B1 indium mononitride by LDA → mean atomic volume 12.2 Å3/atom [experimental value: InN (P63mc): volume 15.39 Å³/atom (diffraction)]
cadmium monosulfide (CdS) in P6<sub>3</sub>/mmc by PBE+D3(BJ) → mean atomic volume 20.3 Å3/atom [experimental value: CdS (F-43m): volume 24.81 Å³/atom (diffraction)]